r2SCAN meta-GGA run on CdZn2Ge3As2P4 (Fdd2) finished: cell volume per atom = 21.6 Å³ per atom
r2SCAN+rVV10 run on silicon(IV) sulfide (SiS2) (Pna2_1, No. 33) finished: cell volume per atom = 21.5 Å³ per atom; vs measured: SiS2 (I-42d): volume 21.34 Å³/atom (diffraction)
DFT (PBEsol) run on B2IrTa (P-6m2, No. 187) finished: cell volume per atom = 11.4 Å³ per atom
r2SCAN meta-GGA run on MoOs4Ru3 (P-6m2, No. 187) finished: cell volume per atom = 14.0 Å³ per atom